Simulation summary

According to WC, the (001) surface of TiAl4 [Immm] (7.0 Å film) has a calculated Eg of 0.00 eV.
According to GGA-PBE, a (101̄0)-oriented film of ZnTe (zinc telluride) (about 11 Å thick) has a calculated Eg of 1.56 eV.
According to LDA+U, the (101) surface of CuO [P42/mmc] (10.1 Å film) has a calculated Eg of 0.00 eV.
At the GGA-PBEsol level, HfGeO₄(100) surface [Cmmm, #65] (9.7 Å film) shows a calculated Eg of 0.64 eV.
According to HSE06@PBE, Bi2Sb2Se3Te3 [Pm] has a calculated Eg of 0.30 eV.
At the GGA-PBE level, 2H-Au(0001) surface (17.0 Å film) shows a calculated Eg of 0.00 eV. As measured, bulk Au (phase not stated) has a band gap of 0 eV (a metal, no gap).
At the HSE03 level, GaAl3B2As5P [Cm] shows a calculated Eg of 0.75 eV.
At the PBE+D3(BJ) level, Ag₃PS₄(100) surface [Pmn2₁, #31] (15.1 Å film) shows a calculated Eg of 1.60 eV. Experiment gives bulk Ag3PS4 (Pmn21) an optical gap of 2.43 eV (at room temperature, by diffuse reflectance).
At the GGA-PBE level, scheelite-type ZrGeO₄(001) surface (7.9 Å film) shows a calculated Eg of 3.77 eV.
At the GGA-PBE level, Ba₄Zr₃TiO₁₂ (barium zirconium titanium oxide) [Im3̄m, #229] shows a calculated Eg of 2.69 eV.
At the PBE0@PBE level, Na₂TaNbS₆ (sodium tantalum niobium sulfide) [R3, #146] shows a calculated Eg of 2.51 eV.
According to WC, the (100) surface of AgAl5 [C2/m] (14.0 Å film) has a calculated Eg of 0.00 eV.
At the HSE06@PBE level, Li₂TaNbO₆ (lithium tantalum niobium oxide) [R3, #146] shows a calculated Eg of 5.46 eV.
At the r2SCAN meta-GGA level, MoSSe [P3̄m1, #164] shows a calculated Eg of 0.68 eV. In the lab, MoSSe (P3m1) shows a band gap of 1.96 eV (film, 1 layer, 13 K, scanning tunnelling spectroscopy).
At the PBE0@PBE level, the (110) surface of zinc-blende ZnS [F-43m] (9.5 Å film) shows a calculated Eg of 4.35 eV. In the lab, bulk ZnS (sphalerite, F-43m) shows a band gap of 3.7 eV (0 K).
According to r2SCAN meta-GGA, wurtzite InP [P63mc] has a calculated Eg of 1.36 eV. Measurements on InP (P63mc) find a band gap of 1.42 eV (nanostructure, 300 K, photoluminescence).